At the AM05 level, A15 V3Si (#223) (biaxially strained by -1% in the (111) plane) shows a volume of 12.4 Å³ per atom. Measurements on unstrained V3Si (Pm-3n) find a volume of 13.15 Å³/atom (diffraction). At the GFN1-xTB (tight binding) level, Si2CGe (R3m) shows a volume of 16.6 Å³ per atom. According to PET-OMat-S (machine-learned potential), MnMo3 (#166) has a volume of 14.5 Å³ per atom. At the DFT-LDA level, tetradymite-type Sb2SeTe2 (R-3m) shows a volume of 29.5 Å³ per atom. Experiment gives it a volume of 30.32 Å³/atom (302 K, diffraction).